As2CsNaSi in Fddd; HSE06; calculated E_g^dir 2.08 eV; calculated band gap including spin-orbit coupling 1.94 eV
Mg3Se2Te4Zn3 in P-4m2; HSE06; net magnetization 0.00 μB/atom
Ba4O9Ti2 in Pmma; r2SCAN+rVV10; volume per atom 15.0 Å3/atom
LaP5O14 in P21/c; HSE06; calculated bandgap energy 7.57 eV
GaS2 in P-1; HSE06; calculated E_g^dir 2.20 eV; calculated band gap including spin-orbit coupling 2.16 eV
MnPt3 in I4/mmm; r2SCAN; volume per atom 15.0 Å3/atom [measured: MnPt3 (Pm-3m): volume 14.83 Å³/atom (diffraction)]
LiMg2Al2PTe4 in C2221; r2SCAN; volume per atom 28.9 Å3/atom
KLi5Nb6O12 in P31m; r2SCAN; crystallographic density D_x 5.56 g cm⁻³; ΔE vs. competing phases 21 meV atom⁻¹; cohesive energy 5.94 eV atom⁻¹
AsCd11HLi18S39Sn9 in P1, neutral Cd-site vacancy (V_{Cd}); r2SCAN; net moment change per monovacancy (ΔM_vac) 0.00 μB
AlAs4In3 in P-43m, (331) slab; r2SCAN+rVV10 (remark: may be polar); surface energy γ 0.92 J m-2
BiSb3Sc4 in Pm-3m; r2SCAN+rVV10; modulus of rigidity (G) 41 GPa; elastic modulus 103 GPa
Bi3OTe3 in P63/m, (12-31) surface; r2SCAN+rVV10; surface energy γ 0.40 J m-2
As3Si3Tl in P6_3/m; HSE06; calculated bandgap energy 0.54 eV
C3Ga2N6 in R-3c; r2SCAN; crystallographic density D_x 3.44 g cm⁻³; ΔE vs. competing phases 172 meV atom⁻¹; cohesive energy 5.28 eV atom⁻¹
AlPt5Zr in Cmmm; r2SCAN; net magnetization 0.00 μB/atom
CuV4S8 in F-43m, (100) surface; r2SCAN; electron work function 5.71 eV
LiZn10GaGe8Se16S12 in C2, As on Se's site; the study of a defect (r2SCAN+rVV10, along one configuration coordinate); acceptor-related photoluminescence bandwidth (room temperature) 0.38 eV; defect Huang-Rhys factor S 22.9
AcNaSe2 in R-3m; PBE0; net magnetization 0.00 μB/atom
Pb2Al2O5 in Pbam; r2SCAN; ΔH_f -2.23 eV atom⁻¹
NiPd3AlSi3 in R3; r2SCAN; volume per atom 13.4 Å3/atom
orthorhombic ZnSnN2 in Pna21, (320) surface; r2SCAN (remark: may be polar); surface energy γ 1.69 J m-2
Nb3Ru in P4/mmm; r2SCAN; crystallographic density D_x 9.39 g cm⁻³; ΔE vs. competing phases 32 meV atom⁻¹; cohesive energy 6.61 eV atom⁻¹; DOS at the Fermi level 0.64 per eV per atom
AuC3Ca in P-3m1; r2SCAN; volume per atom 14.4 Å3/atom
B2LaO6Y in Pmn2_1; an estimate of Ce³⁺'s light (PBEsol ΔSCF and a learned potential's force constants, scaled to measurement); estimated E_em (Ce³⁺, 5d→4f) 3.46 eV